Calculated properties

HSE06 hybrid DFT run on ordered Ba0.5Sr0.5RuO3 (Imm2), (001) biaxial strain, ε = -2% finished: largest spin moment on one atom = 1.078 μB
DFT (PBE) run on Co6CdP4 (P-6m2) finished: largest spin moment on one atom = 0.000 μB
DFT (PBEsol) run on Gd2SiWO8 (I-4), under 8 GPa pressure finished: largest spin moment on one atom = 6.783 μB
r2SCAN meta-GGA run on α-iron(III) phosphate (remark: not the ground state) finished: largest spin moment on one atom = 3.791 μB [measured: FePO4 (Pnma): ordered moment = 4.15 μB (for Fe, at 2 K, by neutron diffraction, on a powder)]
r2SCAN meta-GGA run on Na2VTeO6 (R3) finished: largest spin moment on one atom = 0.950 μB
DFT (PBE) run on AlTi2Se4 (Fd-3m), under 9 GPa pressure (remark: doubtful) finished: largest spin moment on one atom = 0.216 μB
PBE+U run on EuIr6Ge4 (P-6m2) finished: largest spin moment on one atom = 6.670 μB
PBE+U run on In3MnNi2O9 (Cmcm) finished: largest spin moment on one atom = 2.600 μB